Calculations on CeH2CP2O6 [C2/m, no. 12] (T/K = 600) with r2SCAN+U yield a lattice thermal conductivity along the a axis within a single 100 nm grain of 1.7 W/(m K). With r2SCAN + SOC, we obtain for HfMo3Fe8 [P3m1] a m_orb(Hf) for M ∥ a of -0.017 Bohr magnetons. With DFT-HSE06, we obtain for Rb3Ag2NiF9 [P-3m1, no. 164] a maximum absolute local magnetic moment on Ni (atomic-sphere integration) of 1.71 Bohr magnetons, a maximum absolute local magnetic moment on Ag (atomic-sphere integration) of 0.61 Bohr magnetons and a maximum absolute local magnetic moment on F (atomic-sphere integration) of 0.15 Bohr magnetons. Calculations on WPt [Pmma, no. 51] with DFT-r2SCAN yield a principal component of the electric field gradient at the platinum site of 11.1 ×10²¹ V/m² and an EFG asymmetry parameter η at the Pt site of 0.06. With r2SCAN + SOC, we obtain for electron transport in LiLaGe2 [Pnma, no. 62] (remark: The undoped crystal's own electrons and holes change the coefficient by 10 μV/K or more up to 10²¹ per cm³ at 300 K, up to 10²¹ at 600 K and up to 10²¹ at 900 K, and the second set's often at heavier doping and lower temperature too. Those values, of which some even have their sign reversed, hang on the overlap, and on giving electrons and holes the same relaxation time. r2SCAN can close a real gap. HSE06 gives these bands no gap) a Seebeck coefficient (1e+18 cm⁻³ doping, 900 K) of -6 μV/K and a Seebeck coefficient (1e+19 cm⁻³ doping, 900 K) of -6 μV/K. As measured, Cu2GeS3 (Cc) has a band gap of 1.59 eV (exciton photoluminescence) and a band gap of 1.65 eV (powder, 295 K, quantum-efficiency edge). Calculations on monoclinic Cu2GeS3 with GW (G0W0 from r2SCAN) yield a calculated lowest direct bandgap of 1.02 eV, a calculated band gap in the presence of spin-orbit coupling of 1.02 eV and a calculated spin-orbit-corrected direct band-gap energy of 1.02 eV. With HSE06 + SOC, we obtain for Cu2MgSn3S8 [R-3m] a S_undoped(900 K) with DOS scattering of -746 μV/K. With GW (G0W0 from r2SCAN), we obtain for Cu2CdSiTeSe3 [Cm, no. 8] a calculated energy band gap of 1.4 eV. Calculations on CrNi14Ga [P4/mmm, no. 123] with r2SCAN + SOC yield an orbital moment μ_L of Cr for spins parallel to the c axis of 0.003 Bohr magnetons and a m_orb(Cr) for M ∥ a of 0.006 Bohr magnetons. Calculations on InCrAsO6 [P42nm, no. 102] with r2SCAN + SOC yield a MCA constant of 0.040 MJ/m³ and an anisotropy energy E_ani of 0.023 meV per magnetic atom. With r2SCAN + SOC, we obtain for SrCo2Ga2 [Fddd, no. 70] a MCA constant of 0.034 MJ/m³ and an anisotropy energy E_ani of 0.0099 meV per magnetic atom. With r2SCAN+rVV10, we obtain for K2ErBiSe4 [P2/m] (remark: 4f levels left out) a calculated band gap in the presence of spin-orbit coupling of 1.67 eV and a calculated spin-orbit-corrected direct band-gap energy of 1.72 eV. Calculations on the 193Ir Mössbauer parameters of Ba12IrAg6 [R-3, no. 148] with DFT-r2SCAN yield a quadrupolar splitting for Ir of -1.00 mm/s, a principal component of the electric field gradient at the iridium site of -6.51 ×10²¹ V/m² and an EFG asymmetry parameter η at the Ir site of 0.00. Calculations on HgGa4As4S [R3m, no. 160] with DFT-r2SCAN yield a root mean square atomic displacement (S, ∥ c, 298 K) of 0.095 Å and a S RMS displacement ⊥ c at 298 K of 0.120 Å. With DFT-r2SCAN, we obtain for Ti12AuGa3 [Pmmm, no. 47] a principal component of the electric field gradient at the gold site of -1.61 ×10²¹ V/m², an EFG asymmetry parameter η at the Au site of 0.29, an Au quadrupolar coupling magnitude of 21.3 MHz and a frequency of the uppermost Au NQR line of 10.8 MHz. Calculations on MnNi2PdPt [P21/m, no. 11] with DFT-r2SCAN yield an EFG asymmetry parameter η at the Pd site of 0.56. Measurements on CeO2 (Fm-3m) find a smallest direct gap of 3.27 eV (cubic fluorite, powder, UV-vis absorption) and a band gap of 3.2 eV (approximate value). With GW (G0W0 from r2SCAN), we obtain for ceria (CeO2) [Fm-3m, no. 225] a calculated lowest direct bandgap of 3.36 eV, a calculated band gap in the presence of spin-orbit coupling of 3.18 eV and a calculated spin-orbit-corrected direct band-gap energy of 3.29 eV. With DFT-r2SCAN, we obtain for FeRhGa2 [P4/mmm] (remark: With all its spins parallel, the crystal lies 61 meV per spin above this order in r2SCAN, which is far less than in the model. So its spins don't follow the model, and none of these values can be relied on) a Néel point of 364 K and a mean-field critical temperature of 474 K. Calculations on VNi12Sb3 [P4/mmm, no. 123] with r2SCAN + SOC yield a MCA constant of -0.12 MJ/m³ and an anisotropy energy E_ani of -0.019 meV per magnetic atom. Calculations on orthorhombic PdF4(100) with a hexagonal TaB2(0001) overlayer with r2SCAN+rVV10 yield an interface dipole potential of -5.82 eV. With DFT-r2SCAN, we obtain for SrMg2Pt2 [I4/mmm, no. 139] a principal component of the electric field gradient at the platinum site of -19.8 ×10²¹ V/m² and an EFG asymmetry parameter η at the Pt site of 0.00. With DFT-HSE06, we obtain for I-42d CuAlSe2(110) on F-43m SiGe(110) (remark: not checked against measurements) a ΔE_c (film relative to the substrate) of 0.21 eV. Calculations on BaCu4As2 [R-3m, no. 166] with r2SCAN + SOC (remark: The undoped crystal's own electrons and holes change the coefficient by 10 μV/K or more up to 10²¹ per cm³ at 300 K, up to 10²¹ at 600 K and up to 10²¹ at 900 K, and the second set's often at heavier doping and lower temperature too. Those values, of which some even have their sign reversed, hang on the overlap, and on giving electrons and holes the same relaxation time. r2SCAN can close a real gap) yield a thermoelectric power of the undoped crystal at 600 K of -5 μV/K and a thermoelectric power of the undoped crystal at 900 K of -4 μV/K. In the lab, CuScS2 (P3m1) shows a smallest direct gap of 2.3 eV (optical absorption) and a band gap of 2.05 eV (powder, diffuse reflection spectroscopy). With GW (G0W0 from r2SCAN), we obtain for CuScS2 [P3m1, no. 156] a calculated lowest direct bandgap of 2.78 eV, a calculated band gap in the presence of spin-orbit coupling of 2.00 eV and a calculated spin-orbit-corrected direct band-gap energy of 2.77 eV. Calculations on the 197Au Mössbauer parameters of K8Au6O [R-3, no. 148] with DFT-r2SCAN yield a quadrupolar splitting for Au of -1.69 mm/s, a principal component of the electric field gradient at the gold site of -15.8 ×10²¹ V/m² and an EFG asymmetry parameter η at the Au site of 0.22. With DFT-r2SCAN, we obtain for YRu2 [Fd-3m, no. 227] a Curie–Weiss θ of 35 K. With r2SCAN+rVV10, we obtain for La7ReCl12 [R-3] an effective hole mass parallel to the ab plane of 12 m_e and a m*_h,∥c of 1.6 m_e. With r2SCAN with HSE06 band edges, we obtain for Ti3AlC2 in contact with H-terminated diamond(001) (remark: this method failed its lab check) a barrier height Φ_Bp of 0.29 eV. Calculations on La2N [R-3m] with r2SCAN+rVV10 yield a La 5d orbital occupancy per atom of 1.8, a DOS-weighted average of E − E_F over occupied La 5d states of -1.85 eV, a La 4f orbital occupancy per atom of 0.2, a DOS-weighted average of E − E_F over occupied La 4f states of -2.05 eV, a N 2p orbital occupancy per atom of 3.8 and a DOS-weighted average of E − E_F over occupied N 2p states of -3.32 eV. With DFT-r2SCAN, we obtain for LaMnFeO5 [Pbam, no. 55] a Curie–Weiss θ of -180 K. Calculations on FeRh3 [I4/mmm, no. 139] with r2SCAN + SOC yield an orbital moment μ_L of Fe for spins parallel to the c axis of 0.056 Bohr magnetons and a m_orb(Fe) for M ∥ a of 0.058 Bohr magnetons. With DFT-r2SCAN, we obtain for Sr12MgAu5 [Immm, no. 71] a principal component of the electric field gradient at the magnesium site of -0.35 ×10²¹ V/m², an EFG asymmetry parameter η at the Mg site of 0.79, a Mg quadrupolar coupling magnitude of 1.68 MHz and a frequency of the uppermost Mg NQR line of 0.460 MHz.